Task: estimate the DFT-r2SCAN result for CaFeO(AsO4) (space group C2/c).
Answer: spin polarisation of a current along its best direction 0.0 %, largest altermagnetic splitting 0.00 eV, mean altermagnetic splitting 0.000 eV and lead of the best altermagnetic order over the best other -5.8 meV per magnetic atom

Task: estimate the DFT-HSE06 result for Ti2GeO6 (space group C2).
Answer: computed band gap 4.89 eV

Q: What does PBE+U linear response, Monte Carlo give for AgMn2O4 (space group P2/m) (transition: Curie)?
A: The Curie temperature by linear response is 119 K.

Q: What does HSEsol give for Tl2CdSnTe4 (space group I-42m)?
A: The computed band gap is 0.68 eV.

Task: estimate the DFT-PBE result for Rb2Mn5Te6 (space group Imm2).
Answer: net magnetic moment 0.00 μB per atom

Task: estimate the r²SCAN+rVV10 result for La2CCl2 (space group P-3m1).
Answer: volume 26.0 Å³ per atom

Task: estimate the DFT-r2SCAN result for MnCr2Te2Se2 (space group R3m).
Answer: formation energy -0.69 eV per atom

Task: estimate the DFT-r2SCAN result for RbK2AlF6 (space group Fm-3m).
Answer: volume 16.9 Å³ per atom

Task: estimate the DFT-r2SCAN result for BaLa2O4 (space group Cmcm).
Answer: density 6.18 g/cm³, energy above competing phases 39 meV/atom and cohesive energy 6.43 eV/atom

Task: estimate the DFT-r2SCAN result for spinel CdAl2O4.
Answer: net magnetic moment 0.00 μB per atom

Experiment gives KAuTe (P63/mmc) a volume of 30.36 Å³/atom (diffraction).
Q: What does HSEsol give for KAuTe (space group P63/mmc)?
A: The volume is 30.6 Å³ per atom.

Task: estimate the r²SCAN+rVV10 result for SrSn3Te4 (space group P4/mmm).
Answer: net magnetic moment 0.00 μB per atom